{"formula": "anticotunnite disodium sulfide", "xc": "r²SCAN", "mean atomic volume [A^3/atom]": 21.1, "measured": "Na2S (Fm-3m): volume = 23.39 Å³/atom (diffraction)"}
{"formula": "Mg1 Si1 Te3", "sg": "C2/m", "xc": "vdW-DF3-opt2", "volumetric mass density [g/cm3]": 4.32, "ΔE vs. competing phases [meV/atom]": 76}
{"formula": "Sr2Sc2(B2O5)(BO3)2", "sg": "P-1", "xc": "DD-r2SCANH with spin-orbit coupling", "smallest vertical gap relative to the band gap E_g, both from DD-r2SCANH [eV]": 0.03}
{"formula": "Sr2NiSbO6", "sg": "I4/m", "xc": "r2SCAN+U", "volumetric mass density [g/cm3]": 6.17, "ΔE vs. competing phases [meV/atom]": 37}
{"formula": "monoclinic silver(I) carbonate", "xc": "r²SCAN", "volumetric mass density [g/cm3]": 6.10, "ΔE vs. competing phases [meV/atom]": -83, "cohesive energy E_c [eV atom⁻¹]": 4.50, "measured": "density = 6.08 g/cm³ (298 K)"}
{"formula": "MnMo2O7", "sg": "P42/m", "xc": "PBE", "theoretical VBM–CBM gap [eV]": 1.89}
{"formula": "K2SnBi", "sg": "Pbcm", "xc": "r2SCAN+rVV10", "volumetric mass density [g/cm3]": 4.63, "ΔE vs. competing phases [meV/atom]": -26, "cohesive energy E_c [eV atom⁻¹]": 2.42, "density of states at the Fermi level [per eV per atom]": 0.17}
{"formula": "Ag2ReO4", "sg": "P3m1", "xc": "r²SCAN", "enthalpy of formation [eV atom⁻¹]": -1.12}
{"formula": "Os1 V3 Zr2", "sg": "P6_3/mmc", "xc": "r²SCAN", "enthalpy of formation [eV atom⁻¹]": -0.32}
{"formula": "Li1 O8 V5", "sg": "R-3m", "xc": "r²SCAN", "maximum local moment m_max [μB]": 1.53, "magnetization [T]": 0.00, "lowest energy among non-FM spin configurations, referenced to FM [meV per magnetic atom]": -36.4}
{"formula": "SrAl2S4 (strontium thioaluminate)", "sg": "I-4", "xc": "HSEsol", "theoretical VBM–CBM gap [eV]": 4.95}
{"formula": "F1 Lu1 O2 Pb1", "sg": "Pnma", "xc": "HSE06", "theoretical VBM–CBM gap [eV]": 3.82}
{"formula": "CsAsBr6", "sg": "R-3", "xc": "r²SCAN", "enthalpy of formation [eV atom⁻¹]": -0.69}
{"formula": "Cs2IrCl6 (cesium hexachloroiridate)", "sg": "I4/mmm", "xc": "r²SCAN", "maximum local moment m_max [μB]": 0.57, "magnetization [T]": 0.00, "lowest energy among non-FM spin configurations, referenced to FM [meV per magnetic atom]": 0.0}
{"formula": "Cr3 Ge1 N1", "sg": "P4/mbm", "case": "spin polarization neglected", "xc": "r²SCAN", "mean atomic volume [A^3/atom]": 10.9, "measured": "Cr3 Ge1 N1 (P-421m): volume = 11.59 Å³/atom (diffraction)"}
{"formula": "Be1 N2 W1", "sg": "P6_3mc", "xc": "r²SCAN", "mean atomic volume [A^3/atom]": 8.9}